Simulation summary

DFT-r2SCAN predicts that MgAg8Sn2 [C2/m] has a mean atomic volume of 18.6 A^3/atom.
DFT-PBEsol gives MgLi2SiSeS3 [Cm] a mean atomic volume of 20.5 A^3/atom.
DFT-PBEsol predicts that Mg4IrPtAl2 [P-6m2] has a mean atomic volume of 17.5 A^3/atom.
DFT-PBEsol predicts that Al5S6 [C2/m] has a mean atomic volume of 17.1 A^3/atom.
DFT-PBEsol gives CrRu3Al2 [Cmmm] a mean atomic volume of 12.9 A^3/atom.
SevenNet-l3i5 (machine-learned potential) predicts that Pt4Ni [I4/m] has a mean atomic volume of 14.8 A^3/atom.
Measurements on ScAuSn (F-43m) find a volume of 22.04 Å³/atom (diffraction). DFT-HSE06 predicts that ScAuSn [P-62m] has a mean atomic volume of 21.1 A^3/atom.
PET-OMat-S (machine-learned potential) predicts that HfZrTi2Ge2 [Fmm2] has a mean atomic volume of 17.9 A^3/atom.
PET-MAD-S 1.6 (machine-learned potential) gives Sr2AsPF2 [Pm] a mean atomic volume of 20.1 A^3/atom.
EAM (force field) gives Pt7Pd2 [P-31m] a mean atomic volume of 14.9 A^3/atom.
DFT-PBEsol gives LaY2Fe8Ni [R3m] a mean atomic volume of 14.7 A^3/atom.
rVV10 gives Nb3TeCl7 [P-3m1] a mean atomic volume of 24.0 A^3/atom.
MACE-MPA-0 (machine-learned potential) predicts that CoNiB2 [Amm2] has a mean atomic volume of 7.9 A^3/atom.
PET-OMAD-S (machine-learned potential) gives Y6P5Bi [C2/m] a mean atomic volume of 23.3 A^3/atom.
In the lab, TaPt2 (Cmcm) shows a volume of 15.90 Å³/atom (diffraction). r²SCAN+SOC predicts that TaPt2 [Immm] has a mean atomic volume of 15.8 A^3/atom.
DFT-r2SCAN predicts that Cs4CuNi3As4 [P1] has a mean atomic volume of 30.6 A^3/atom.